DFT results

tetragonal YSc2Pd3 [P4/mmm]; PET-MAD-S 1.6 (machine-learned potential); volume 19.0 Å3/atom
cubic Ti6PtIn [Pm-3]; hybrid DFT (HSE06); volume 16.7 Å3/atom
hexagonal MgGaB4 [P6/mmm]; mBEEF; volume 9.3 Å3/atom
trigonal Sn7Si2C3 [P3m1], at a pressure of 4 GPa; DFT-PBEsol; volume 19.4 Å3/atom
tetragonal La2IrO5 [I4/m], at a pressure of 10 GPa; DFT-PBEsol; volume 13.5 Å3/atom
tetragonal Hf5Ir4Pd [P4/mmm]; DFT-PBEsol; volume 17.0 Å3/atom
monoclinic PtNb2S6 [C2/m]; r2SCAN+D3(BJ); volume 19.2 Å3/atom
cubic CdCo3V4O12 [Im-3]; DFT (r2SCAN); volume 9.8 Å3/atom
trigonal CoNiCuAl2 [P3m1]; DFT (r2SCAN); volume 12.9 Å3/atom
Zn2P2O7 [P21/c]; PET-OMat-S (machine-learned potential); volume 11.7 Å3/atom [observed: Zn2P2O7 (C2/c): volume = 11.02 Å³/atom (350 K, diffraction)]
ZrIrPb [P-62m]; DFT (r2SCAN); volume 20.1 Å3/atom
YNiAl4Si2 [R-3m]; DFT (r2SCAN); volume 18.1 Å3/atom
C15 ZrZn2 [Fd-3m]; DFT (r2SCAN); volume 16.5 Å3/atom [observed: volume = 16.86 Å³/atom (diffraction)]
2H-YCuO2, (0001) biaxial strain, ε = -1.5%; PET-OMat-S (machine-learned potential); volume 15.2 Å3/atom
Ni3CoInBi [P-6m2]; hybrid DFT (HSE06); volume 14.0 Å3/atom
hexagonal Sc3GeN2 [P63/mmc]; DFT-PBEsol; volume 13.7 Å3/atom
L12 Pt3Sn, uniaxial strain ε = -1% along [111]; vdW-DF-cx; volume 16.3 Å3/atom [observed: unstrained Pt3Sn (Pm-3m): volume = 16.00 Å³/atom (diffraction)]
monoclinic Mg2PbZnS4 [Pm]; DFT-PBEsol; volume 23.2 Å3/atom
cubic LiZrIrSi [F-43m]; hybrid DFT (HSE06); volume 14.6 Å3/atom
tetragonal ErZrBi [P4/nmm]; DFT-PBEsol; volume 26.4 Å3/atom
tetragonal VCoCd2 [P4/mmm]; DFT (r2SCAN); volume 16.8 Å3/atom
hexagonal ScB2N3 [P63/m]; r2SCAN+rVV10; volume 10.0 Å3/atom
orthorhombic LiMgLa2Ru2Si4 [C222], (001) biaxial strain, ε = -1.5%; DFT (r2SCAN); volume 18.1 Å3/atom
trigonal PdNi6Si4 [P3m1]; MACE-MPA-0 (machine-learned potential); volume 12.4 Å3/atom